FeCoAs (P-62m, No. 189) by r2SCAN => E_form 0.0 eV atom⁻¹
Na3TlLa3YSe8 (R-3m, No. 166) by r2SCAN+rVV10 => elastic shear modulus 23 GPa, tensile modulus 58 GPa
ordered Hg0.45Zn0.55Se0.8S0.2 (I-4, No. 82) by r2SCAN+rVV10 => elastic shear modulus 21 GPa, tensile modulus 58 GPa
Ba2Pb4(OH)2S5 (R-3m) by vdW-DF3-opt2 => calculated energy gap 0.9 eV
Sr4La12Ni16Sn29Sb3 (Cmm2, No. 35) by r2SCAN => E_form -0.7 eV atom⁻¹
RhCuAl2 (Fm-3m), (111) surface by r2SCAN => surface energy 1.6 J m-2
LaLuO3 (Cm, No. 8) by HSE06 => calculated energy gap 4.8 eV; vs experiment: LaLuO3 (perovskite, Pnma): optical gap = 5.6 eV
Zn2PdO4 (P4122) by r2SCAN => ρ 6.53 g/cm^3, energy above the lowest-energy combination of other phases -31 meV per atom, cohesive energy 3.81 eV atom⁻¹
cubic perovskite SrTaO3 (Pm-3m), neutral O vacancy, O-rich by r2SCAN => E_f 5.9 eV
LaCdON (R-3m) by r2SCAN => optical dielectric constant calculated with r2SCAN 6.84
HfGe4O10 (Pnnm, No. 58) by r2SCAN => donor level depth E_C − E_D (hydrogenic model) 24.1 meV, donor Bohr radius 18.3 Å, static permittivity ε_s in the screened Coulomb potential of a point charge 16.2
Sr5Ge2Te2 (Cmce, No. 64) by r2SCANh => V/N 33 Å³/atom
Nd2Ti3O9 (P-3c1, No. 165) by r2SCAN => elastic shear modulus 93 GPa, tensile modulus 240 GPa
Sr4Cu(PO4)3 (I-42d, No. 122) by r2SCAN => bulk modulus 73 GPa
LaCu3As2(01-13) (P-3m1, No. 164) by r2SCAN => surface energy 0.8 J m-2
Co2FeSi (Fm-3m) by r2SCAN => net magnetic moment μ 1.5 Bohr magnetons per atom; vs experiment: saturation moment per atom = 1.48 μB (1.8 K, SQUID magnetometry)